Simulation summary

Ru2Ni in I4/mmm, on the lattice of Ru2Pt
functional: DFT-HSE06
theoretical VBM–CBM gap: 0.0 eV

monoclinic Ru₄Al₉In₃ in P2/m
functional: DFT-HSE06
theoretical VBM–CBM gap: 0.0 eV

rhombohedral InGaSe₂ in R3m, keeping the InAlSe₂ lattice
functional: DFT-HSE06
theoretical VBM–CBM gap: 0.0 eV

tetragonal ZrCo₂Sb₂ in I4/mmm
functional: DFT-HSE06
theoretical VBM–CBM gap: 0.0 eV

tetragonal Cs₂HfBr₅I in I4mm
functional: DFT-r2SCAN
theoretical VBM–CBM gap: 3.1 eV

monoclinic NaYAs₂O₇ in C2, -2% axial strain in the [100] direction
functional: DFT-r2SCAN
theoretical VBM–CBM gap: 4.6 eV

tetragonal AuPO₄ in I4̄, keeping the AuAsO₄ lattice
functional: DFT-HSE06
theoretical VBM–CBM gap: 3.0 eV

KLuTe2 in R-3m
functional: DFT-HSE06
theoretical VBM–CBM gap: 2.1 eV

cubic VRuAs in F4̄3m
functional: DFT-HSE06
theoretical VBM–CBM gap: 1.2 eV

orthorhombic In₂Ga₃P₃O₃ in Pmm2
functional: DFT-HSE06
theoretical VBM–CBM gap: 1.4 eV

trigonal W₄Se₅Te₃ in P3m1, +3% axial strain in the [11̄00] direction
functional: r2SCAN0
theoretical VBM–CBM gap: 1.5 eV

cubic NaAg₃HfS₄ in P4̄3m, +2.25% shear deformation between [001] and [110]
functional: mBJ
theoretical VBM–CBM gap: 2.7 eV

hexagonal TiW₃CN₃ in P6̄m2
functional: DFT-HSE06
theoretical VBM–CBM gap: 0.0 eV

tetragonal Bi₂O₂Se in I4/mmm, +1.2% shear deformation between [100] and [001]
functional: DFT-HSE06
theoretical VBM–CBM gap: 1.1 eV

Ruddlesden–Popper Sr₃Ti₂O₇, +0.75% shear deformation between [100] and [001]
functional: GW (G0W0 from r2SCAN)
theoretical VBM–CBM gap: 3.7 eV
experiment: unstrained Sr3Ti2O7 (I4/mmm): band gap = 3.44 eV (powder, 295 K, diffuse reflectance)

Mg3PtAl3Ge2 in P-62m
functional: r2SCAN+rVV10
theoretical VBM–CBM gap: 0.0 eV